First-principles data

According to PBEsol, ordered MgIn0.5Ga1.5O4 in R-3m (+1.6% isotropic strain within the (0001) plane) has a lattice parameter a of 6.071 Å, a unit-cell edge length c of 14.85 Å, a mass density of 5.262 g/cm^3, a ⟨d_NN⟩ of 2.021 Å, a shortest bond length from Ga to its first coordination sphere of 2.015 Å and a longest Ga–neighbour distance in the first coordination sphere of 2.067 Å. According to PBEsol, InGa2As2Sb in P3m1 (+4.5% isotropic strain within the (0001) plane) has a lattice parameter a of 4.407 Å, a unit-cell edge length c of 10.10 Å, a mass density of 5.140 g/cm^3, a ⟨d_NN⟩ of 2.583 Å, a shortest bond length from As to its first coordination sphere of 2.468 Å and a longest As–neighbour distance in the first coordination sphere of 2.675 Å. According to PBE, GaAlAsSb in R3m (at 3 GPa) has a lattice parameter a of 4.155 Å, a unit-cell edge length c of 20.43 Å, a mass density of 4.785 g/cm^3, a ⟨d_NN⟩ of 2.508 Å, a shortest bond length from Al to its first coordination sphere of 2.506 Å and a longest Al–neighbour distance in the first coordination sphere of 2.646 Å. At the PBE level, ordered ZnSe0.4Te0.6 in I-4m2 (uniaxial [001] strain of -3%) shows a lattice parameter a of 4.302 Å, a unit-cell edge length c of 29.01 Å, a mass density of 5.367 g/cm^3, a ⟨d_NN⟩ of 2.572 Å, a shortest bond length from Se to its first coordination sphere of 2.525 Å and a longest Se–neighbour distance in the first coordination sphere of 2.526 Å. At the PBEsol level, ordered Rb0.5Li0.5Te in P6_3/mmc (under 1.5 GPa) shows a lattice parameter a of 4.724 Å, a unit-cell edge length c of 13.95 Å, a mass density of 4.282 g/cm^3, a ⟨d_NN⟩ of 2.995 Å and a mean Rb-site bond distance (CN = 6) of 3.454 Å. At the PBEsol level, ordered Sc0.5Al0.5N in P-3m1 (-0.75% isotropic strain within the (0001) plane) shows a lattice parameter a of 2.999 Å, a unit-cell edge length c of 14.85 Å, a mass density of 4.306 g/cm^3, a ⟨d_NN⟩ of 2.117 Å, a shortest bond length from N to its first coordination sphere of 2.064 Å and a longest N–neighbour distance in the first coordination sphere of 2.182 Å. According to PBEsol, ordered ZnS0.2Te0.8 in R3m (+2.4% isotropic strain within the (0001) plane) has a lattice parameter a of 4.302 Å, a unit-cell edge length c of 50.59 Å, a mass density of 5.341 g/cm^3, a ⟨d_NN⟩ of 2.554 Å, a shortest bond length from Te to its first coordination sphere of 2.620 Å and a longest Te–neighbour distance in the first coordination sphere of 2.638 Å. According to PBEsol, InGa2As3 in Imm2 (under 1 GPa) has a lattice parameter a of 4.076 Å, a b lattice parameter of 12.23 Å, a unit-cell edge length c of 5.777 Å, a mass density of 5.522 g/cm^3 and a ⟨d_NN⟩ of 2.464 Å. At the PBE level, Zn3O2S in Imm2 shows a lattice parameter a of 3.473 Å, a b lattice parameter of 10.42 Å, a unit-cell edge length c of 4.823 Å, a mass density of 4.952 g/cm^3 and a ⟨d_NN⟩ of 2.059 Å. At the PBE level, δ-Ga2O3 (under 5 GPa) shows a lattice parameter a of 9.333 Å, a mass density of 6.126 g/cm^3, a ⟨d_NN⟩ of 1.952 Å, a shortest bond length from O to its first coordination sphere of 1.946 Å, a longest O–neighbour distance in the first coordination sphere of 2.055 Å and a volumetric change of -2.591 %. When Ga2O3 (Ia-3) is measured, a = 9.255 Å (film, X-ray diffraction). When Ga2O3 (α, R-3c) at ambient pressure is measured, the density is 6.44 g/cm³ (X-ray density). At the PBEsol level, Ti in Fm-3m shows a lattice parameter a of 4.053 Å, a mass density of 4.777 g/cm^3 and a ⟨d_NN⟩ of 2.866 Å. In the lab, Ti (fcc, Fm-3m) shows a = 4.02 Å (film, nanostructure, nanocrystalline, initial growth stage, ion-beam sputtered). In the lab, Ti (α (hcp), P63/mmc) shows a density of 4.54 g/cm³ (293 K). At the PBE+U level, Fe2CoMo3O12 in Cmm2 shows a lattice parameter a of 6.522 Å, a b lattice parameter of 6.639 Å and a unit-cell edge length c of 9.328 Å. At the PBEsol level, Si3GeSn2 in I-4m2 shows a lattice parameter a of 4.131 Å, a unit-cell edge length c of 17.56 Å, a mass density of 4.370 g/cm^3, a ⟨d_NN⟩ of 2.512 Å, a shortest bond length from Ge to its first coordination sphere of 2.454 Å and a longest Ge–neighbour distance in the first coordination sphere of 2.454 Å. At the PBEsol level, HgAlO2 in R-3m shows a lattice parameter a of 2.883 Å, a unit-cell edge length c of 19.30 Å, a mass density of 9.311 g/cm^3 and a ⟨d_NN⟩ of 2.142 Å. According to PBE, ZrTi3O8 in P2/m (+3% biaxial strain in the (100) plane) has a lattice parameter a of 4.532 Å, a b lattice parameter of 3.147 Å, a unit-cell edge length c of 9.698 Å, a mass density of 4.355 g/cm^3, a ⟨d_NN⟩ of 1.995 Å and a shortest bond length from O to its first coordination sphere of 1.971 Å. At the PBEsol level, ZrNbN2 in P4/mmm shows a lattice parameter a of 3.157 Å, a unit-cell edge length c of 4.463 Å, a mass density of 7.921 g/cm^3, a ⟨d_NN⟩ of 2.232 Å, a shortest bond length from Zr to its first coordination sphere of 2.232 Å and a longest Zr–neighbour distance in the first coordination sphere of 2.232 Å. According to r2SCAN, HfNbCr2Mo4 in P4/mmm has a lattice parameter a of 4.423 Å, a unit-cell edge length c of 6.264 Å, a mass density of 10.29 g/cm^3, a ⟨d_NN⟩ of 2.702 Å, a shortest bond length from Nb to its first coordination sphere of 2.693 Å and a longest Nb–neighbour distance in the first coordination sphere of 2.693 Å. According to PBE, Si3C2 in Imm2 (under 5 GPa) has a lattice parameter a of 2.815 Å, a b lattice parameter of 2.845 Å, a unit-cell edge length c of 29.27 Å, a mass density of 3.069 g/cm^3, a ⟨d_NN⟩ of 1.956 Å and a shortest bond length from Si to its first coordination sphere of 1.816 Å. According to PBEsol, Hf3TiN4 in P21/m (-2.4% biaxial strain in the (100) plane) has a lattice parameter a of 6.373 Å, a b lattice parameter of 3.064 Å, a unit-cell edge length c of 8.660 Å, a mass density of 12.56 g/cm^3, a ⟨d_NN⟩ of 2.137 Å and a shortest bond length from Ti to its first coordination sphere of 2.085 Å. According to PBEsol, Au10CdSn in C2 (-1.5% isotropic strain within the (001) plane) has a lattice parameter a of 9.849 Å, a b lattice parameter of 5.068 Å, a unit-cell edge length c of 8.825 Å, a mass density of 17.24 g/cm^3, a ⟨d_NN⟩ of 2.875 Å and a shortest bond length from Cd to its first coordination sphere of 2.878 Å. According to PBEsol, Co2PtNi in C2/m (+2.4% biaxial strain in the (001) plane) has a lattice parameter a of 8.638 Å, a b lattice parameter of 2.655 Å, a unit-cell edge length c of 4.287 Å, a mass density of 12.85 g/cm^3, a ⟨d_NN⟩ of 2.484 Å and a shortest bond length from Co to its first coordination sphere of 2.446 Å. According to LDA, AgGaOTe in R3m (at 8 GPa) has a lattice parameter a of 3.046 Å, a unit-cell edge length c of 23.73 Å, a mass density of 8.396 g/cm^3, a ⟨d_NN⟩ of 2.416 Å and a volumetric change of -10.84 %. According to PBE, ErHf4Fe5Sn5 in R3m has a lattice parameter a of 4.415 Å and a unit-cell edge length c of 54.55 Å. According to PBEsol, MnRuAs in P-62m (under 4.5 GPa) has a lattice parameter a of 6.398 Å, a unit-cell edge length c of 3.536 Å, a mass density of 9.178 g/cm^3, a ⟨d_NN⟩ of 2.472 Å, a shortest bond length from Ru to its first coordination sphere of 2.411 Å and a longest Ru–neighbour distance in the first coordination sphere of 2.418 Å. When MnRuAs (P-62m) at ambient pressure is measured, a = 6.518, c = 3.619 Å. At the PBEsol level, Ni5Ge3 in C2/c (at 15 GPa) shows a lattice parameter a of 10.44 Å, a b lattice parameter of 6.513 Å, a unit-cell edge length c of 6.123 Å, a mass density of 9.488 g/cm^3, a ⟨d_NN⟩ of 2.317 Å and a shortest bond length from Ge to its first coordination sphere of 2.291 Å. According to r2SCAN+D3(BJ), Hf2ZrSe4Te2 in P3m1 (+1% isotropic strain within the (0001) plane) has a lattice parameter a of 3.854 Å, a unit-cell edge length c of 19.11 Å, a mass density of 6.888 g/cm^3, a ⟨d_NN⟩ of 2.749 Å, a shortest bond length from Te to its first coordination sphere of 2.857 Å and a longest Te–neighbour distance in the first coordination sphere of 2.858 Å. According to PBE, an atomically thin sheet of ordered W0.5Mo0.5Te2 has a lattice parameter a of 3.568 Å, a b lattice parameter of 6.181 Å, a ⟨d_NN⟩ of 2.744 Å and a geometric thickness (center to center of the outermost atoms) of 3.631 Å. According to r2SCAN, ordered Na0.75Li0.25NbO3 in C2 (-1.5% isotropic strain within the (001) plane) has a lattice parameter a of 5.472 Å, a b lattice parameter of 8.884 Å, a unit-cell edge length c of 10.82 Å, a mass density of 4.039 g/cm^3, a ⟨d_NN⟩ of 1.966 Å and a shortest bond length from O to its first coordination sphere of 1.871 Å. At the PBE level, AgAl in Pmmn (+2.4% isotropic strain within the (010) plane) shows a lattice parameter a of 3.174 Å, a b lattice parameter of 3.798 Å, a unit-cell edge length c of 5.662 Å, a mass density of 6.561 g/cm^3, a ⟨d_NN⟩ of 2.772 Å and a shortest bond length from Ag to its first coordination sphere of 2.772 Å. At the PBE level, HfTa3Si4 in Pmm2 shows a lattice parameter a of 3.346 Å, a b lattice parameter of 8.027 Å, a unit-cell edge length c of 4.931 Å, a mass density of 10.45 g/cm^3, a ⟨d_NN⟩ of 2.675 Å and a shortest bond length from Hf to its first coordination sphere of 2.730 Å. At the PBE level, CrCoP in Pmn2_1 shows a lattice parameter a of 3.520 Å, a b lattice parameter of 5.708 Å and a unit-cell edge length c of 6.697 Å. According to PBEsol, Zn2In2O5 in P6_3/mmc has a lattice parameter a of 3.435 Å, a unit-cell edge length c of 22.79 Å, a mass density of 6.281 g/cm^3, a ⟨d_NN⟩ of 2.015 Å, a shortest bond length from O to its first coordination sphere of 1.958 Å and a longest O–neighbour distance in the first coordination sphere of 2.182 Å. In experiments on Zn2In2O5 (P63/mmc), a = 3.376, c = 23.15 Å ((1,2)-type).